Computed values

| Crystal | Space group | Case | Functional | Remark | Magnetic moment [μB/atom] | lab value |
|---|---|---|---|---|---|---|
| Fe4CoNi | Pm | sheared by +4.5% between the [100] and [010] axes | PBE | - | 2.1 | - |
| MnFe2Si | R-3m | biaxial ε_∥ = +0.75%, (11-20) plane | PBE | doubtful | 0.0 | unstrained MnFe2Si (Fm-3m): saturation moment per atom = 0.625 μB (isothermal magnetization at 100 K) |
| ScV3FeO8 | Cmc21 | - | r2SCAN | - | 0.2 | - |
| MnFeNi2 | Pmmm | - | r2SCAN | - | 0.0 | - |
| rock-salt MnS | - | - | WC | not the ground state | 2.2 | - |
| ScFeGe | P-62m | ferromagnetic order | PBE | - | 0.6 | - |
| Y3TiO6 | P-62m | biaxial ε_∥ = +0.75%, (0001) plane | PBEsol | - | 0.1 | - |
| VNbO4 | Cmmm | pressure: 8 GPa | PBE | - | 0.3 | - |